Computed values

When Ti (P63/mmc) at ambient pressure is measured, the resistivity is 45.35 μΩ cm (single crystal, in the basal plane, 273 K). When Ti (hcp, P63/mmc) at ambient pressure is measured, the electron–phonon coupling constant is 0.38. When Ti (hexagonal, P63/mmc) at ambient pressure is measured, the resistivity is 48 μΩ cm (single crystal, along c, 298 K). According to r2SCAN meta-GGA, Ti [P6/mmm] (at 12 GPa) has a lowest optical phonon at the zone centre (negative if imaginary) of 161.8 cm⁻¹, a resistivity from phonons at 300 K (in the basal plane) of 44.10 μΩ cm, a resistivity from phonons at 300 K (along c) of 42.42 μΩ cm, an electron-phonon coupling constant λ of 0.454 and an electrons' mean free path at 300 K of 3.460 nm.

According to PET-OMat-S (machine-learned potential), GaAl2P2N [Cm] has a lowest optical phonon at the zone centre (negative if imaginary) of 125.2 cm⁻¹, a mean lattice thermal conductivity at 300 K of 29.27 W/(m K) and a mean lattice thermal conductivity at 300 K with a single isotope of each element of 29.92 W/(m K).

At the GGA-PBEsol level, Cr3Si-type Nb$_{3}$Sb (-1.2% uniaxial strain along [001]) (remark: doubtful) shows a density of states within about 0.2 eV of the Fermi level of 0.479 states/eV per atom.

According to GFN1-xTB (tight binding), wurtzite boron monophosphide [P6$_{3}$mc, hexagonal] (-3.6% biaxial strain in the (11-20) plane, other dimensions held) has an energy relative to the unstrained cell of 45.70 meV/atom and a mean in-plane stress, positive in tension of -18.37 GPa.

According to GGA-PBEsol, Ga$_{3}$PSb$_{2}$ [Imm2, orthorhombic] has a formation energy of -0.2 eV/atom.

According to GGA-PBEsol, AlHfC$_{2}$ [P$\bar{6}$m2, hexagonal] (remark: without LO-TO splitting) has a highest zone-center phonon of 659 cm-1.

According to PET-MAD-S 1.6 (machine-learned potential), NbMo [Cmme, orthorhombic] has a bulk modulus of 147 GPa.

According to PBEsol on HSE06 bands+SOC, zinc silicon nitride [R3m, rhombohedral] (-4.5% biaxial strain in the (0001) plane) (remark: doubtful) has an electron mobility at 300 K (mean over directions) of 287.8 cm²/(V s), an electron mobility at 300 K (in the strained plane, on average) of 302.4 cm²/(V s), an electron mobility at 300 K (normal to the strained plane) of 258.7 cm²/(V s), a hole mobility at 300 K (mean over directions) of 39.70 cm²/(V s), a hole mobility at 300 K (in the strained plane, on average) of 55.63 cm²/(V s) and a hole mobility at 300 K (normal to the strained plane) of 7.845 cm²/(V s).